Ti$_3$PS$_3$ (space group I4$_1$32, cubic) | HSE06 hybrid DFT | computed least direct gap: 0.38 eV | computed band gap with spin-orbit coupling: 0.13 eV | computed least direct gap with spin-orbit coupling: 0.36 eV
Ag2CdO4 (space group I41/a) | HSE06 hybrid DFT | computed least direct gap: 2.15 eV | computed band gap with spin-orbit coupling: 2.15 eV
SmNaTe$_2$ (space group R$\bar{3}$m, rhombohedral) | HSE06 hybrid DFT (remark: 4f levels left out) | computed least direct gap: 2.82 eV | computed band gap with spin-orbit coupling: 1.42 eV | computed least direct gap with spin-orbit coupling: 2.50 eV
KCaBeBr5 (space group C2/c) | HSE06 hybrid DFT | computed least direct gap: 5.89 eV | computed band gap with spin-orbit coupling: 5.77 eV | computed least direct gap with spin-orbit coupling: 5.77 eV
AcBaBS$_4$ (space group P2$_1$/m, monoclinic) | HSE06 hybrid DFT | computed least direct gap: 3.55 eV | computed band gap with spin-orbit coupling: 3.41 eV | computed least direct gap with spin-orbit coupling: 3.53 eV
Ce$_2$TlCs$_3$S$_6$ (space group C2/m, monoclinic) | HSE06 hybrid DFT | computed least direct gap: 1.48 eV | computed band gap with spin-orbit coupling: 1.22 eV | computed least direct gap with spin-orbit coupling: 1.32 eV
C32H36Al2Cl2CrN2S2 (space group P-1) | HSE06 hybrid DFT | computed least direct gap: 3.79 eV
CsRbCa2Bi2 (space group P4mm) | HSE06 hybrid DFT | computed least direct gap: 1.68 eV | computed band gap with spin-orbit coupling: 1.14 eV | computed least direct gap with spin-orbit coupling: 1.23 eV
Te (space group P6$_3$mc, hexagonal) | r2SCAN+rVV10 | computed least direct gap: 0.25 eV | computed band gap with spin-orbit coupling: 0.17 eV; vs observed: Te (P3121): band gap = 0.34 eV (direct); Te (hexagonal, P3121): band gap = 0.32 eV (electrical conductivity)
Rb$_2$SOF$_4$ (space group Cmcm, orthorhombic) | HSE06 hybrid DFT | computed least direct gap: 6.56 eV | computed band gap with spin-orbit coupling: 6.48 eV
Sn$_2$CaI$_6$ (space group R$\bar{3}$m, rhombohedral) | HSE06 hybrid DFT | computed least direct gap: 2.54 eV | computed band gap with spin-orbit coupling: 2.32 eV | computed least direct gap with spin-orbit coupling: 2.32 eV
RbAlSe$_2$O$_8$ (space group P$\bar{3}$, trigonal) | HSE06 hybrid DFT | computed least direct gap: 5.99 eV | computed band gap with spin-orbit coupling: 5.85 eV
ordered NpBr$_{1.5}$Cl$_{1.5}$ (space group P$\bar{6}$, hexagonal) | HSE06 hybrid DFT | computed least direct gap: 3.72 eV
NaPr$_2$S$_2$O$_8$F$_3$ (space group C2/c, monoclinic) | HSE06 hybrid DFT (remark: 4f levels left out) | computed least direct gap: 8.24 eV
MoNd$_3$O$_7$ (space group P2$_1$2$_1$2$_1$, orthorhombic) | r2SCAN+U (remark: 4f levels left out) | computed least direct gap: 1.82 eV
Re$_2$La$_3$O$_9$ (space group P$\bar{1}$, triclinic) | HSE06 hybrid DFT | computed least direct gap: 1.31 eV | computed band gap with spin-orbit coupling: 1.22 eV | computed least direct gap with spin-orbit coupling: 1.31 eV
Yb2Ti2O7 (space group Fd-3m) | HSE06 hybrid DFT | computed least direct gap: 4.15 eV
YCsTe$_3$O$_8$ (space group R$\bar{3}$, rhombohedral) | r2SCAN meta-GGA | computed least direct gap: 3.90 eV | computed band gap with spin-orbit coupling: 3.81 eV
PaCs$_3$Se$_4$ (space group Cmmm, orthorhombic) | HSE06 hybrid DFT | computed least direct gap: 2.28 eV | computed band gap with spin-orbit coupling: 1.97 eV | computed least direct gap with spin-orbit coupling: 2.04 eV
Sn$_2$CrCsBr$_8$ (space group P$\bar{1}$, triclinic) | r2SCAN+U+rVV10 | computed least direct gap: 1.71 eV | computed band gap with spin-orbit coupling: 1.53 eV
CrLi$_6$Br$_8$ (space group I4/mmm, tetragonal) | HSE06 hybrid DFT | computed least direct gap: 2.73 eV
PbSbO$_2$At (space group Cmcm, orthorhombic) | HSE06 hybrid DFT | computed least direct gap: 2.65 eV | computed band gap with spin-orbit coupling: 1.57 eV | computed least direct gap with spin-orbit coupling: 1.79 eV
ThCsS$_3$ (space group C2/m, monoclinic) | HSE06 hybrid DFT | computed least direct gap: 2.74 eV | computed band gap with spin-orbit coupling: 2.68 eV | computed least direct gap with spin-orbit coupling: 2.74 eV
Mn$_4$Sm$_8$Ba$_5$O$_{21}$ (space group I4/m, tetragonal) | HSE06 hybrid DFT (remark: 4f levels left out) | computed least direct gap: 3.17 eV
PrNdZn2Sb2O2 (space group P4mm) | r2SCAN meta-GGA (remark: 4f levels left out) | computed least direct gap: 0.42 eV | computed band gap with spin-orbit coupling: 0.18 eV | computed least direct gap with spin-orbit coupling: 0.19 eV
Ni$_2$O$_4$B (space group Pnma, orthorhombic) | HSE06 hybrid DFT | computed least direct gap: 1.44 eV
Hg$_3$K$_2$Ge$_2$S$_8$ (space group C2, monoclinic) | HSE06 hybrid DFT | computed least direct gap: 2.99 eV | computed band gap with spin-orbit coupling: 2.33 eV | computed least direct gap with spin-orbit coupling: 2.97 eV; vs observed: band gap = 2.7 eV
AcB2O4I (space group P-1) | r2SCAN meta-GGA | computed least direct gap: 3.90 eV | computed band gap with spin-orbit coupling: 3.77 eV
BiSb3Se6 (space group P21/m) | HSE06 hybrid DFT | computed least direct gap: 1.08 eV | computed band gap with spin-orbit coupling: 0.56 eV | computed least direct gap with spin-orbit coupling: 0.79 eV
RbCu$_2$(CN)$_3$·H$_2$O (space group P2$_1$/c, monoclinic) | HSE06 hybrid DFT | computed least direct gap: 3.76 eV | computed band gap with spin-orbit coupling: 3.67 eV
C11H19NO4 (space group P1) | HSE06 hybrid DFT | computed least direct gap: 6.29 eV | computed band gap with spin-orbit coupling: 6.19 eV
PuThNa$_2$F$_8$ (space group I$\bar{4}$m2, tetragonal) | HSE06 hybrid DFT | computed least direct gap: 0.83 eV